Computed values

| compound | symmetry | case | theory | remark | result | measured |
|---|---|---|---|---|---|---|
| Nb4As3P | C2, No. 5 | tungsten substitutional on niobium (W_Nb) (site 1 of 3), 1 of 16 replaced | optB88-vdW | doubtful: it includes the strain energy of another functional's geometry | substitution energy E_sub 1.5 eV | - |
| Ge4SnSiN8 | R3m | - | PBE | doubtful: it includes the strain energy of another functional's geometry | enthalpy of formation 0.0 eV per atom | - |
| CdZn5S3Se3 | P3m1 | P substituting for S (site 2 of 3), 1 in 9 | MS2 | doubtful: the moment doesn't fit the electron count, so bands are partly filled on this k-mesh | net magnetic moment of the simulation cell (spin only) 0.556 μ_B; maximum site-projected spin moment 0.080 μ_B | - |
| MoRu | Pm-3m, No. 221 | (110) surface plane, 11.0 Å thick layer | PBEsol | - | computed E_gap 0.0 eV | bulk Mo0.5Ru0.5 (alloy): band gap 0 eV (a metal, no gap) |
| MoAl12 | Im-3, No. 204 | (001) surface plane, 7.5 Å thick layer | PBEsol | - | average nearest-neighbor distance ⟨dNN⟩ 2.673 Å; z_max − z_min of the slab's atomic positions 6.293 Å; smallest interatomic separation 2.641 Å | - |
| cadmium chloride | Pnnm, No. 58 | (001) surface plane, 5.8 Å thick layer | LDA | doubtful: it includes the strain energy of another functional's geometry | specific surface energy 0.5 J/m^2 | - |
| SrPbTi2O6 | Fm-3m, No. 225 | - | SevenNet-0 (machine-learned potential) | - | enthalpy of formation -2.8 eV per atom | - |
| M'-YTaO4 | P2/c | neutral Ta vacancy, 24-atom cell | PBE | - | average displacement of first-nearest-neighbor atoms away from the defect site 0.193 Å; greatest distance moved by any host atom 0.336 Å | - |
| zinc-blende indium antimonide | - | (110) surface plane, 9.4 Å thick layer | PET-MAD-S 1.6 (machine-learned potential) | - | specific surface energy 0.5 J/m^2 | - |
| Ge4SSeTe2 | P21/m | sheet, 1 layer | LDA | - | cleavage energy Ecl 0.5 J/m^2 | - |
| NaSn2 | C2/m | neutral Sn vacancy (site 5 of 5), 24-atom cell, Na-rich | PBEsol | - | formation energy 1.0 eV | - |
| NiW | - | thin (110)-oriented layer, thickness ~9 Å, Mn replacing the outermost W atoms | PBEsol | - | average nearest-neighbor distance ⟨dNN⟩ 2.521 Å; thickness between the outermost atoms 7.358 Å; minimum distance d_min from a substitution site to any atom in the rest of the slab 2.597 Å | - |
| BiSbTe3 | R3m, No. 160 | - | HSE06 | - | computed Eg^dir 0.315 eV | - |
| silicon carbide | Pmma, No. 51 | - | r²SCAN | - | unit-cell edge length a 3.011 Å; cell length b 3.107 Å; lattice parameter c 9.102 Å; mass density 3.128 g/cc; average nearest-neighbor distance ⟨dNN⟩ 1.837 Å; smallest interatomic separation 1.758 Å | SiC (hexagonal, P63mc): density 3.16 g/cm³ |
| HfTh3Pd12 | P-3m1 | neutral H interstitial, 32-atom cell, from the pure elements | r²SCAN+D3(BJ)-ATM | - | formation energy 0.6 eV | - |
| Nowotny–Juza lithium zinc arsenide | - | - | PET-OMAD-S (machine-learned potential) | - | polycrystalline longitudinal sound velocity 4.843 km/s; polycrystalline transverse sound velocity 2.935 km/s; elastic-constant Debye temperature TD 376.0 K | - |
| α-alumina | R-3c, No. 167 | (0001) surface plane, 6.6 Å thick layer | PBE | - | EA 2.0 eV | Al2O3 (phase not stated): electron affinity 1 eV |
| lithium zinc phosphide | F-43m, No. 216 | magnesium substitutional on lithium (Mg_Li), 1 of 16 replaced | PBE | doubtful: it includes the strain energy of another functional's geometry | substitution energy E_sub 1.8 eV | - |
| IrPt3Ge2Si2 | Pm, No. 6 | - | PET-MAD-S 1.6 (machine-learned potential) | - | B0 146 GPa | - |
| Sr3As4 | Fdd2, No. 43 | (010) surface plane, 8.9 Å thick layer | PET-OMat-S (machine-learned potential) | - | specific surface energy 0.4 J/m^2 | - |
| iron selenide | P4/nmm, No. 129 | two-dimensional structure, number of layers: 1 | LDA | doubtful | DOS near EF (about ±0.2 eV) 0.707 states/eV per atom | - |
| lithium hydroxide | - | neutral oxygen vacancy (V_O) in a sheet, 24 atoms/cell | PBE | doubtful | ionization potential (IP) 4.9 eV | - |
| Ta2NbN3 | Amm2, No. 38 | (010) surface plane, 5.9 Å thick layer | PBEsol | - | specific surface energy 3.3 J/m^2 | - |
| MoP | P-6m2 | (11-20) surface, 11.4 Å film | RPBE | - | computed E_gap 0.0 eV | bulk MoP (P-6m2): band gap 0 eV (a metal, no gap) |